Simulation summary

crystal	space group	system	measured	method	remark	result
Ca₆PtAg	Amm2	-	-	optPBE-vdW	-	electronic DOS in a window of about ±0.2 eV centered on the Fermi energy 0.821 states/eV per atom
In5Al2GaN8	Cm	-	-	PBEsol	-	enthalpy of formation -0.4 eV per atom
Lu2N	P-3m1	on the lattice of Y2N	-	r²SCAN+rVV10	-	calculated energy gap 0.0 eV
SrCdS₂O₈	P3̄m1	-	-	MACE-MPA-0 (machine-learned potential)	-	Hill-averaged shear modulus G_H 18.49 GPa; VRH Young's modulus 49.96 GPa; C11 95.12 GPa; C12 52.33 GPa; C13 36.07 GPa; C33 74.38 GPa
antifluorite Li₂Te	-	biaxially strained by -1.5% in the (001) plane	unstrained Li2Te (Fm-3m): volume 22.93 Å³/atom (diffraction)	r²SCAN+D3(BJ)	-	volume 22 Å³/atom
K2Na2SSe	P4mm	-	-	PBEsol	-	total (electronic + ionic) dielectric constant 9
Ca₂Rh₂Ag	Immm	-	-	PBEsol	-	enthalpy of formation -0.3 eV per atom
MgTe	Fm-3m	-	MgTe (wurtzite, P63mc): density 3.86 g/cm³ (calculated (X-ray) density)	r2SCAN	-	cell length a 5.944 Å; density 4.804 g/cm³; avg. NN distance r_NN 2.972 Å; mean Mg–neighbor distance (6 nearest neighbors) 2.972 Å
AgZnPO4	I-4	-1.6% biaxial strain in the (001) plane	-	HSE06	-	calculated energy gap 3.8 eV
Na₂H₂ClF₃	Pm	-	-	r2SCAN	-	average nearest-neighbor distance for fluorine atoms 1.113 Å; average nearest-neighbor distance for chlorine atoms 1.692 Å
fcc Ag	-	-	-	SG4	-	electronic DOS in a window of about ±0.4 eV centered on the Fermi energy 0.262 states/eV per atom
GaAl₂As₂Sb	Pm	-	-	PBEsol	without LO-TO splitting	top zone-centre optical mode 358 1/cm